Relaxed structures from a DFT study of Rh on Ba's site in BaTiO3 (R3m)

They can include metastable forms and reference structures, such as a clean host or a free molecule. Learned potentials proposed many of the starting structures, and made any amorphous part.

A periodic cell (Ba11O36RhTi12, charge +1), relaxed in DD-RSH-CAM with forces of up to 0.11 eV/Å left:
60
Lattice="-5.6797 6.5584 -4.6628 2.8399 8.198 4.6628 5.6797 6.5584 -4.6628" pbc="T T T"
Ba 0.043 9.831 -6.961
O -2.846 9.802 -6.852
O 2.898 9.76 -6.858
O -1.446 12.288 -6.897
O 1.366 12.298 -6.855
O -0.025 14.744 -6.856
Ti -0.03 13.115 -6.036
Ti -2.682 8.279 -5.879
Ba 2.833 11.502 -4.68
Ba 0.036 16.408 -4.678
O -1.558 8.941 -4.569
O 1.333 9.007 -4.567
O -0.047 11.383 -4.566
O 4.232 13.941 -4.556
O 2.857 16.363 -4.563
O 2.784 6.492 -4.525
O 4.104 9.087 -4.46
O 1.483 13.975 -4.547
Ti 5.536 9.726 -3.647
Ti 2.857 14.72 -3.629
Ti 0.122 9.914 -3.503
Ba -2.899 8.199 -2.372
Ba 0.042 13.114 -2.366
O -1.432 5.826 -2.269
Ba 2.796 8.177 -2.313
O 1.391 10.639 -2.314
Ba 5.764 13.119 -2.301
O -1.369 15.609 -2.349
O 1.335 5.78 -2.183
O -0.029 8.173 -2.207
O -1.449 10.74 -2.209
O 4.223 10.666 -2.211
O -4.118 10.761 -2.21
O 2.86 13.073 -2.24
O 1.429 15.602 -2.202
O 4.453 15.576 -2.215
O -2.686 13.327 -1.942
Ti -0.063 6.573 -1.307
Ti -2.782 11.452 -1.174
Ti 2.982 11.533 -1.216
Ti 5.725 16.402 -1.197
Rh -2.328 15.047 -0.826
O 1.106 2.166 -0.05
O -0.415 14.655 -0.062
Ba 2.821 4.919 0.004
Ba 0.018 9.835 -0.011
O 4.214 12.268 0.043
Ba 2.893 14.748 -0.005
O -0.016 4.759 0.114
O 4.197 7.363 0.086
O 2.793 9.799 0.085
O 7.021 12.273 0.133
O 1.296 12.403 0.089
O 1.451 7.39 0.216
O -1.396 12.147 0.206
Ti 2.871 8.201 1.023
Ti -0.119 13.082 1.026
Ti 5.816 13.18 1.083
Ba 2.843 11.534 2.282
O 1.667 9.044 2.734

A periodic cell (Ba11O36RhTi12, net moment 1 μB), relaxed in DD-RSH-CAM:
60
Lattice="-5.6797 6.5584 -4.6628 2.8399 8.198 4.6628 5.6797 6.5584 -4.6628" pbc="T T T"
Ba -0.009 9.856 -6.976
O -2.852 9.787 -6.854
O 2.818 9.857 -6.902
O -0.021 14.77 -6.886
O 1.373 12.329 -6.806
O 1.497 17.274 -6.845
Ti -0.041 13.132 -6.057
Ba 2.833 11.47 -4.66
Ba 0.018 16.389 -4.651
O 2.779 6.541 -4.609
O 4.241 9.082 -4.595
O 2.858 16.404 -4.551
O -2.949 6.541 -4.523
O -1.431 9.007 -4.532
O 1.339 9.034 -4.526
O -0.041 11.387 -4.544
O 1.511 14.013 -4.536
O 4.239 13.986 -4.539
Ti 5.651 9.751 -3.664
Ti -0.007 9.796 -3.6
Ti 2.899 14.754 -3.594
Ba 0.19 13.013 -2.493
Ba 2.833 8.188 -2.375
Ba -2.884 8.177 -2.346
Ba 5.726 13.102 -2.34
O -1.427 5.766 -2.229
O 1.345 5.783 -2.215
O 4.227 5.76 -2.223
O -0.024 8.158 -2.204
O -1.46 10.715 -2.171
O 1.488 10.677 -2.201
O 4.236 10.678 -2.211
O 2.872 13.083 -2.217
O 1.332 15.608 -2.185
O 4.282 15.619 -2.221
O -2.82 13.172 -2.141
Ti -0.004 6.533 -1.272
Ti 2.924 11.449 -1.259
Ti 5.738 16.315 -1.264
Ti -2.837 11.396 -1.195
Ti 0.016 16.446 -1.228
Rh -1.802 14.165 -0.731
Ba 2.825 4.926 0.009
Ba 0.027 9.828 -0.019
Ba 2.833 14.736 -0.02
O 1.398 2.56 0.118
O -0.028 4.894 0.108
O 1.477 7.401 0.121
O 4.225 7.425 0.13
O 2.858 9.819 0.106
O 1.308 12.348 0.142
O 4.274 12.319 0.111
O 7.004 12.276 0.114
O -1.492 12.351 0.22
Ti 2.854 8.21 1.05
Ti 5.745 13.162 1.005
Ti 0.017 13.025 1.194
Ba 2.862 11.463 2.338
O 1.319 9.082 2.36
O 4.187 9.089 2.512

A periodic cell (Ba11O36RhTi12, charge -1), relaxed in DD-RSH-CAM with forces of up to 0.12 eV/Å left:
60
Lattice="-5.6797 6.5584 -4.6628 2.8399 8.198 4.6628 5.6797 6.5584 -4.6628" pbc="T T T"
Ba -0.033 9.84 -6.974
O 2.803 9.823 -6.871
O -1.449 12.31 -6.877
O -0.023 14.761 -6.875
O -2.865 9.764 -6.834
O 1.383 12.317 -6.822
O 1.487 17.269 -6.837
Ti -0.03 13.122 -6.059
Ba 2.854 11.468 -4.677
O 2.765 6.516 -4.585
O 4.247 9.086 -4.577
O -0.016 11.385 -4.571
O 1.519 13.996 -4.562
Ba 0.024 16.383 -4.642
O -1.406 9.028 -4.52
O 1.35 9.023 -4.523
O 4.251 13.989 -4.536
O 2.853 16.377 -4.526
O -2.879 6.632 -4.432
Ti -0.008 9.789 -3.605
Ti 5.659 9.761 -3.649
Ti 2.902 14.783 -3.6
Ba 0.236 12.987 -2.538
Ba 2.839 8.183 -2.372
Ba -0.012 3.28 -2.331
Ba -2.876 8.231 -2.317
Ba 5.716 13.116 -2.335
O -1.412 5.777 -2.199
O 1.352 5.782 -2.204
O -0.019 8.172 -2.206
O -1.463 10.744 -2.176
O 1.501 10.66 -2.203
O 4.244 10.665 -2.199
O 2.887 13.055 -2.21
O 1.326 15.579 -2.172
O 4.265 15.601 -2.215
Ti -0.012 6.545 -1.266
Ti 2.926 11.441 -1.254
Ti 5.728 16.369 -1.288
Ti -2.844 11.5 -1.227
Ti -0.03 16.394 -1.218
Rh -1.63 14.062 -0.824
Ba 2.83 4.919 0.008
Ba 0.019 9.866 -0.02
Ba 2.825 14.729 -0.015
O 1.399 2.566 0.122
O -0.019 4.896 0.121
O 1.468 7.413 0.11
O 4.211 7.418 0.136
O 2.849 9.82 0.115
O 4.262 12.303 0.123
O 6.994 12.259 0.122
O 1.279 12.377 0.13
O -1.51 12.293 0.221
Ti 5.734 13.162 1.013
Ti 2.837 8.2 1.068
Ti -0.054 13.133 1.103
O 1.309 9.088 2.353
O 2.767 6.595 2.476
O 4.198 9.077 2.485

A periodic cell (Ba11O36RhTi12, charge +3), relaxed in DD-RSH-CAM with forces of up to 0.11 eV/Å left:
60
Lattice="-5.6797 6.5584 -4.6628 2.8399 8.198 4.6628 5.6797 6.5584 -4.6628" pbc="T T T"
Ba 0.085 9.897 -6.971
O 1.354 12.428 -6.86
Ti -0.045 13.136 -6.024
Ba 0.058 6.57 -4.664
O -4.646 8.249 -4.68
Ba 2.805 11.514 -4.672
Ba 0.034 16.401 -4.656
O 2.782 6.509 -4.613
O -1.561 9.011 -4.571
O 1.273 9.039 -4.563
O 4.053 9.054 -4.565
O -0.017 11.442 -4.594
Ba -2.841 11.471 -4.639
O 4.248 13.921 -4.556
O 2.97 16.49 -4.565
O 1.528 14.062 -4.532
Ti 2.919 14.735 -3.579
Ti 5.348 9.703 -3.537
Ti 0.117 9.948 -3.532
Ti -2.677 4.823 -3.427
O -2.899 3.362 -2.39
Ba 0.115 13.081 -2.413
O 4.208 5.738 -2.265
O -1.45 5.755 -2.304
Ba -2.885 8.201 -2.335
Ba 2.76 8.187 -2.317
O 1.39 10.627 -2.307
O 4.219 10.621 -2.285
Ba 5.731 13.054 -2.315
O 1.484 15.666 -2.252
O 2.762 3.241 -2.195
O 1.324 5.777 -2.214
O -0.038 8.13 -2.196
O 5.604 8.228 -2.158
O -4.096 10.773 -2.173
O -1.424 10.808 -2.181
O 2.869 13.072 -2.249
O -1.357 15.435 -2.192
O 4.327 15.586 -2.233
O -2.734 13.451 -1.896
Ti 0.016 6.603 -1.28
Ti 2.943 11.566 -1.168
Ti 5.734 16.205 -1.197
Ti 0.248 16.477 -1.239
Ti -2.793 11.386 -1.139
Rh -1.912 14.642 -0.544
O -0.06 14.727 -0.082
Ba 0.058 9.806 0.009
O 4.188 12.243 0.001
O 0.074 4.589 0.124
O 4.179 7.342 0.127
O 2.862 9.758 0.117
O 1.374 12.304 0.062
O -1.511 12.796 0.06
O 1.433 7.324 0.151
O 6.992 12.276 0.162
Ti 2.847 8.176 1.03
Ti 5.839 13.181 1.111
O 1.371 9.101 2.425
Ba 2.887 11.423 2.367

A periodic cell (Ba11O36RhTi12, charge +1), relaxed in HSE06 with forces of up to 0.15 eV/Å left:
60
Lattice="-5.6797 6.5584 -4.6628 2.8399 8.198 4.6628 5.6797 6.5584 -4.6628" pbc="T T T"
Ba 0.032 9.845 -6.978
O 2.897 9.761 -6.858
O -1.433 12.291 -6.888
O 1.377 12.292 -6.858
O -0.021 14.757 -6.859
O -2.831 9.804 -6.838
Ti -0.034 13.12 -6.043
Ti -2.684 8.278 -5.873
Ba 2.829 11.503 -4.687
Ba 0.017 16.412 -4.678
O 1.335 9.007 -4.566
O -0.037 11.38 -4.557
O 4.226 13.937 -4.555
O 2.844 16.356 -4.562
O 2.785 6.507 -4.533
O -1.525 8.957 -4.541
O 4.116 9.096 -4.459
O 1.464 13.967 -4.545
O 1.357 18.82 -4.541
Ti 5.541 9.746 -3.635
Ti 2.846 14.738 -3.633
Ti 0.078 9.891 -3.529
Ba -2.9 8.2 -2.362
Ba 0.032 13.119 -2.366
O -1.432 5.824 -2.274
Ba 2.804 8.163 -2.322
O 1.433 10.659 -2.278
Ba 5.732 13.11 -2.307
O -1.356 15.611 -2.347
O 1.345 5.783 -2.182
O -0.022 8.182 -2.201
O -1.443 10.739 -2.212
O 4.23 10.669 -2.207
O -4.127 10.754 -2.235
O 2.858 13.07 -2.225
O 1.436 15.601 -2.19
O 4.435 15.574 -2.223
O -2.695 13.316 -1.937
Ti -0.057 6.569 -1.297
Ti 2.907 11.503 -1.262
Ti -2.804 11.485 -1.193
Ti 5.715 16.394 -1.201
Rh -2.325 15.054 -0.811
O 1.124 2.172 -0.051
O -0.4 14.662 -0.05
Ba 2.822 4.931 -0.005
Ba 0.003 9.836 -0.011
Ba 2.885 14.732 -0.001
O -0.013 4.781 0.107
O 4.191 7.363 0.093
O 2.787 9.804 0.091
O 4.258 12.29 0.093
O 1.314 12.394 0.088
O 1.437 7.389 0.212
O -1.392 12.152 0.202
Ti 2.858 8.211 1.025
Ti -0.11 13.082 1.034
Ti 5.767 13.153 1.038
Ba 2.844 11.528 2.286
O 1.67 9.038 2.73

A periodic cell (Ba11O36RhTi12, atomic moments summing to 0.9 μB), relaxed in r2SCAN with forces of up to 0.13 eV/Å left:
60
Lattice="-5.6797 6.5584 -4.6628 2.8399 8.198 4.6628 5.6797 6.5584 -4.6628" pbc="T T T"
O -2.862 9.747 -6.881
O 2.867 9.784 -6.871
O -1.424 12.261 -6.886
O 1.429 12.271 -6.897
O 1.427 17.187 -6.915
O 0.003 14.734 -6.838
Ti -0.007 13.105 -5.994
Ti 2.761 8.242 -5.829
Ba 0.007 6.555 -4.651
Ba 2.843 11.477 -4.65
O -2.783 6.525 -4.562
O 2.799 6.523 -4.564
O -4.294 8.933 -4.552
O -1.409 9.015 -4.572
O 1.406 9.016 -4.579
O 0.001 11.419 -4.568
O -1.453 13.928 -4.577
O 1.459 13.925 -4.565
O 4.257 13.936 -4.559
O 2.847 16.343 -4.55
Ba 0.001 16.404 -4.636
O 1.404 18.816 -4.605
O 4.252 8.938 -4.472
Ti 2.834 14.742 -3.591
Ti -0.046 9.867 -3.537
Ti 5.65 9.894 -3.443
Ba -0.006 3.486 -2.458
Ba -2.858 8.199 -2.311
Ba 2.841 8.182 -2.313
O -1.423 10.644 -2.255
O -2.846 13.022 -2.298
Ba -0.015 13.103 -2.326
Ba 5.697 13.14 -2.298
Ba 2.836 18.049 -2.349
O -1.394 5.782 -2.224
O 1.398 5.778 -2.214
O 0.005 8.185 -2.229
O 1.464 10.659 -2.239
O 4.262 10.652 -2.245
O 2.854 13.076 -2.235
O -1.401 15.452 -2.178
O 1.404 15.569 -2.236
O 4.318 15.587 -2.225
Ti -0.011 6.597 -1.241
Ti 2.809 11.509 -1.214
Ti -2.841 11.56 -1.212
Ti 0.043 16.377 -1.218
Rh 0.01 1.159 -0.71
Ba 2.82 4.906 0
Ba 0.003 9.848 0.028
O -0.003 4.832 0.109
O 1.428 7.399 0.121
O 2.855 9.804 0.131
O -1.394 12.261 0.064
O 1.392 12.308 0.053
O 4.308 12.312 0.074
Ti 5.768 13.175 1.044
Ti 2.86 8.167 1.086
Ti -0.108 13.184 1.054
O 1.483 8.997 2.529
